r²SCAN+rVV10 gives SrGe2Br6 (C2/m) (remark: without LO-TO splitting) a highest-frequency Γ mode without LO–TO splitting of 183 cm⁻¹.
DFT-PBEsol gives Mg2RuH6 (Fm-3m) (remark: without LO-TO splitting) a highest-frequency Γ mode without LO–TO splitting of 1989 cm⁻¹.
DFT-PBEsol predicts that Mg2Zn3Se5 (R3m) (remark: without LO-TO splitting) has a highest-frequency Γ mode without LO–TO splitting of 325 cm⁻¹.
DFT-PBEsol predicts that alpha-gallium sesquioxide (R-3c) (remark: without LO-TO splitting) has a highest-frequency Γ mode without LO–TO splitting of 669 cm⁻¹. In the lab, Ga2O3 (corundum, R-3c) shows a highest zone-centre phonon of 686.7 cm⁻¹ (film, Raman scattering).
DFT-PBEsol predicts that MoW2Ru9 (P-3m1) (remark: without LO-TO splitting) has a highest-frequency Γ mode without LO–TO splitting of 239 cm⁻¹.
DFT-PBEsol predicts that La2PdIrMg4 (Amm2) (fixed La2PdIrIn4 cell) (remark: without LO-TO splitting) has a highest-frequency Γ mode without LO–TO splitting of 279 cm⁻¹.
PET-OMat-S (machine-learned potential) gives TiNiPt5 (P4/mmm) (remark: without LO-TO splitting) a highest-frequency Γ mode without LO–TO splitting of 254 cm⁻¹.
DFT-PBEsol gives K3Ta2AsO9 (P-3m1) (remark: without LO-TO splitting) a highest-frequency Γ mode without LO–TO splitting of 891 cm⁻¹.
PET-MAD-S 1.6 (machine-learned potential) predicts that ScZrCu2Ga2 (P-6m2) (remark: without LO-TO splitting) has a highest-frequency Γ mode without LO–TO splitting of 243 cm⁻¹.
PET-MAD-S 1.6 (machine-learned potential) predicts that Li2Hg2TeSe (C2/m) (remark: without LO-TO splitting) has a highest-frequency Γ mode without LO–TO splitting of 386 cm⁻¹.
PET-OMAD-S (machine-learned potential) predicts that WAlO4 (Cmmm) (under biaxial strain of +2% in the (001) plane, other dimensions fixed) (remark: without LO-TO splitting) has a highest-frequency Γ mode without LO–TO splitting of 809 cm⁻¹.
rVV10 gives 1T-manganese diselenide (P-3m1) (biaxially strained by +1.5% in the (0001) plane) (remark: without LO-TO splitting) a highest-frequency Γ mode without LO–TO splitting of 263 cm⁻¹.
DFT-PBEsol predicts that Mg2HfRh4In (P4/mmm) (remark: without LO-TO splitting) has a highest-frequency Γ mode without LO–TO splitting of 313 cm⁻¹.
MACE-MPA-0 (machine-learned potential) gives MnFe2CuN (P4/mmm) (remark: without LO-TO splitting) a highest-frequency Γ mode without LO–TO splitting of 604 cm⁻¹.
DFT (r2SCAN) gives Pb3SnS4 (R-3m) (at 2 gigapascals) (remark: without LO-TO splitting) a highest-frequency Γ mode without LO–TO splitting of 245 cm⁻¹.
DFT (r2SCAN) gives Ir2PdGa (P4/mmm) (fixed Ir2NiGa cell) (remark: without LO-TO splitting) a highest-frequency Γ mode without LO–TO splitting of 288 cm⁻¹.